crystal; symmetry; system; theory; V/N [A^3/atom]; experimental value
ScBiFe2O6; R3, #146; no spin; PBEsol; 10.4; -
Ba2TaIrO6; P4/mmm; -; r2SCAN; 13.6; -
HfMoN2; P-3m1; P-3m1 order with 25% unlike pairs; r2SCAN; 10.9; -
Sn2Si3; Imm2, #44; -; PBEsol; 25.3; -
hexagonal lanthanum(III) oxide; -; -2.4% biaxial strain in the (0001) plane; PET-OMat-S+D3(BJ) (machine-learned potential); 15.9; unstrained La2O3 (Ia-3): volume = 18.62 Å³/atom (diffraction)
Ga2AlAs2Sb; I-4m2, #119; -; PBEsol+D3(BJ); 24.1; -
SiMo4Ge7; Pm, #6; +0.5% biaxial strain in the (001) plane; PBEsol; 15.4; -
α-gallia; R-3c, #167; -; LDA; 9.4; Ga2O3 (C2/m): volume = 10.44 Å³/atom (273 K, diffraction)